Simulation summary

PBE predicts that ZrTaSiN [#160] has a formation energy of -0.82 eV per atom.

PBE gives Pb2InNbO6 [#38] a directionally averaged hole effective mass (harmonic mean) of 0.655 m0.

LDA gives HfMoN2 [#156] (-2.4% biaxial strain in the (0001) plane) an electronic density of states near the Fermi level (within about 0.4 eV) of 0.328 states/eV per atom.

PBEsol+D3(BJ) predicts that HgZnSe2 [#160] has a lowest optical-branch frequency at the BZ center (negative for an imaginary mode) of 24.72 1/cm.

PBE gives Li6ZnO4 [P42/nmc] a formation energy of -1.81 eV per atom.

In experiments on TiAu (Pmma), the ordered moment is 0.15 μB (for Ti, at 2 K, by neutron diffraction, on a polycrystal). PBE predicts that B2 TiAu [Pm-3m] has an electronic density of states near the Fermi level (within about 0.2 eV) of 1.175 states/eV per atom, a mean Fermi velocity ⟨v_F⟩ of 2.725 10⁵ m/s, a spin polarization P close to the Fermi level of 25.06 % and a maximum local spin moment of 0.593 Bohr magnetons.

PET-MAD-S 1.6+D3(BJ) (machine-learned potential) predicts that MgZn6Se7 [#160] (+1.6% biaxial strain in the (0001) plane) has a strain energy per atom of 4.413 meV per atom and a mean in-plane stress σ_∥ (positive = tensile) of 1.898 GPa.

PBE gives Cu3AsP2Cl2 [#42] (at 6 GPa) a maximum first-shell bond length around arsenic of 2.295 angstrom and a relative volume change of -10.22 %.

GFN1-xTB (tight binding) gives Ga3Al4P2As5 [#8] (-2% biaxial strain in the (010) plane) a V/N of 21.8 Å^3/atom.

When unstrained H2CdO2 (P-3m1) is measured, the refractive index is 1.802 (at 589 nm, in the basal plane). PBEsol+D3(BJ) gives H2CdO2 [#164] (-2.4% biaxial strain in the (0001) plane, other dimensions held) a relative permittivity ε_r (electronic contribution, averaged over directions) of 3.683, a long-wavelength index of refraction (isotropic average) of 1.919 and a Δn (n_e − n_o) of -0.193.

Experiment gives MgSiN2 (Pna21) a smallest direct gap of 6.35 eV (film, optical transmittance). PBE gives MgSiN2 [#156] a calculated minimum direct energy gap of 1.456 eV.

r2SCAN gives Si2C [#156] (at 6 GPa) an electronic density of states near the Fermi level (within about 0.4 eV) of 0.140 states/eV per atom.

Experiment gives ZrSiO4 (I41/amd) at ambient pressure a volume of 10.94 Å³/atom (diffraction). MACE-MPA-0+D3(BJ) (machine-learned potential) predicts that ZrSiO4 [#46] (at 3 GPa) has a V/N of 18.5 Å^3/atom.

In experiments on SrZrO3 (Pnma) at ambient pressure, the volume is 13.79 Å³/atom (diffraction). PET-OMat-S (machine-learned potential) predicts that cubic SrZrO3 [#221] (at 7.5 GPa) has a V/N of 13.9 Å^3/atom.

r2SCAN+rVV10 predicts that WC-type TaN has an electronic density of states near the Fermi level (within about 0.2 eV) of 0.028 states/eV per atom.

rigid-ion Morse (force field) predicts that Sr2ZrTiO6 [#25] (remark: doubtful) has a V/N of 13.3 Å^3/atom.

vdW-DF2 gives Bi4O4Cl3Br [Amm2] (-1.5% biaxial strain in the (001) plane) an electron band mass of 0.39 m0.

SevenNet-0 (machine-learned potential) gives Zr4Cu4HgGe [#65] a VRH shear modulus G of 28.71 GPa and a Hill-averaged Young's modulus of 80.49 GPa.

MACE-MPA-0 (machine-learned potential) gives Sr3Nb2SnO9 [#123] an elastic tensor component C44 of 57.82 GPa, a Hill-averaged Poisson ratio of 0.282, a polycrystalline P-wave velocity of 6.539 km/s, a polycrystalline shear wave velocity of 3.603 km/s and an elastic Debye temperature θ_D of 499.1 K.

PBEsol gives K2Zn6O7 [P42/mnm] (-2.4% biaxial strain in the (001) plane) (remark: doubtful) a directionally averaged hole effective mass (harmonic mean) of 1.147 m0.

rVV10 gives Sn4C9Si3 [#156] (+2.4% biaxial strain in the (0001) plane, other dimensions held) a calculated band gap of 0.00 eV.

PET-OMAD-S (machine-learned potential) predicts that Pt5Pd3Si8 [#6] (+1% uniaxial strain along [001]) has a V/N of 14.8 Å^3/atom.

r2SCAN gives Sc2InAl3Mg3O12 [#8] (+1% biaxial strain in the (001) plane) an electron band mass of 0.43 m0.

As measured, unstrained TiO2 (rutile, P42/mnm) has a highest zone-centre phonon of 826 cm⁻¹ (B2g, highest Raman-active mode). PBE predicts that rutile TiO2 [P42/mnm] (+1.5% biaxial strain in the (001) plane) (remark: without LO-TO splitting) has a highest phonon wavenumber at q = 0 (without LO–TO splitting) of 750 1/cm.